Simulation summary

Within revPBE, orthorhombic ZnSb [Pbca] is found to have a bulk modulus of 43 GPa. As measured, it has a bulk modulus of 54.8 GPa (roughly, at 300 K, from ultrasonic elastic constants).
Tl3CuNb2Se12 [P21/c] (on the r2SCAN+rVV10 structure) was studied in r2SCANh, where its theoretical band gap equals 1.69 eV.
Within DFT-PBE, B2 nickel monoaluminide [Pm-3m] is found to have a cell length a of 2.893 Å. As measured, it has a = 2.88 Å.
pyrochlore KOs2O6 was studied in rVV10, where its formation energy from the elements equals -1.36 eV/atom.
AlO(OH) [Pmn21] was studied in r2SCAN+rVV10, where its formation energy from the elements equals -2.53 eV/atom. In experiments on AlO(OH) (boehmite, Cmcm), the formation enthalpy is -1000 kJ/mol, or -2.591 eV/atom (298 K).
Within rev-vdW-DF2, triclinic strontium lithium aluminum nitride [P-1] is found to have a cell length a of 5.854 Å, a unit-cell parameter b of 7.489 Å, a length of lattice vector c of 9.944 Å, an interaxial angle alpha of 83.62 °, a lattice angle β of 76.84 ° and a unit-cell parameter γ of 79.58 °.
AlB2-type tantalum diboride [P6/mmm] was studied in vdW-DF2, where its cell length a equals 3.101 Å and its length of lattice vector c equals 3.457 Å. Experiment gives it a = 3.067 Å (polycrystal, X-ray diffraction).
Within DFT-r2SCAN, orthorhombic caesium tetrachloromercurate [Pnma] is found to have a bulk modulus of 10 GPa.
Within PBE+D3, Heusler Ni2NbGa [Fm-3m] is found to have a mean atomic volume of 13.0 Å³/atom.
Rb4Ge(P2S6)2 [C2/c] was studied in r2SCAN0, where its formation energy from the elements equals -0.84 eV/atom.
Within HSE06+D3, orthorhombic LaAl [Cmcm] is found to have a formation energy from the elements of -0.51 eV/atom.
orthorhombic potassium cyanide [Pmmn] was studied in SCAN, where its cell length a equals 4.176 Å, its unit-cell parameter b equals 6.033 Å and its length of lattice vector c equals 5.275 Å. As measured, it has a = 4.192 Å (5 K, neutron powder diffraction, on the paper's own axes).
Within HSEsol, 1T-stannic sulfide is found to have a C33 of 9.5 GPa, a C44 of 4.2 GPa and a C66 of 49.0 GPa. As measured, SnS2 (P-3m1) has a C33 of 39 GPa (2H (also labelled 1T), trigonal berndtite, single crystal, 295 K, rho*v_L^2 from time-domain Brillouin scattering velocity).
CuP2 [P21/c] was studied in MS2, where its formation energy from the elements equals -0.08 eV/atom. Measurements on CuP2 (P21/c) find a formation enthalpy of -29 kcal/mol, or -0.419 eV/atom (298 K).
cubic Laves phase YRh2 was studied in PBE+D3, where its cell length a equals 7.466 Å. In experiments on YRh2 (Fd-3m), a = 7.488 Å (C15 Cu2Mg type).
Within B3LYP, cadmium silicon diphosphide chalcopyrite (remark: without LO-TO splitting) is found to have a highest phonon wavenumber at q = 0 (without LO–TO splitting) of 462 1/cm.
rock-salt lithium chloride [Fm-3m] was studied in BEEF-vdW (remark: without LO-TO splitting), where its highest phonon wavenumber at q = 0 (without LO–TO splitting) equals 168 1/cm. In the lab, LiCl (Fm-3m) shows a highest zone-centre phonon of 201 cm⁻¹ (film, far-infrared transmission).
Within DFT-r2SCAN, W [Im-3m] is found to have a C33 of 557 GPa, a C44 of 153 GPa and a C66 of 153 GPa. In the lab, it shows a C44 of 151 GPa (bcc, single crystal, 298 K).
orthorhombic EuZnGeS4 [Fddd] was studied in r2SCANh, where its mean atomic volume equals 23.1 Å³/atom. In the lab, it shows a volume of 23.04 Å³/atom (296 K, diffraction).
Within MS2, niobium tin carbide MAX phase is found to have a formation energy from the elements of -0.47 eV/atom.
trigonal EuCd2P2 [P-3m1] was studied in r2SCAN0, where its theoretical band gap equals 1.90 eV. In experiments on it, the band gap is 1.23 eV (4 K, infrared transmission edge).
Within DFT-HSE06, C16 copper dialuminide is found to have a C33 of 210 GPa, a C44 of 12.7 GPa and a C66 of 55.8 GPa.
Within HSEsol, zinc-blende gallium monoarsenide [F-43m] is found to have a highest Γ-point phonon frequency including LO-TO splitting of 297 1/cm and a LO phonon frequency at Γ of 297 1/cm. Experiment gives it a zone-centre LO phonon of 36.7 meV (zincblende).
rutile titanium(IV) oxide [P4_2/mnm] (on the r2SCAN structure) was studied in r2SCAN with independent particles and r2SCAN's gap, at 589 nm, where its refractive index (RI) equals 2.92 and its birefringence magnitude equals 0.248. Experiment gives it a refractive index of 2.616 (rutile, at 589 nm, lower of two principal indices) and a size of the birefringence of 0.287 (rutile, mean value).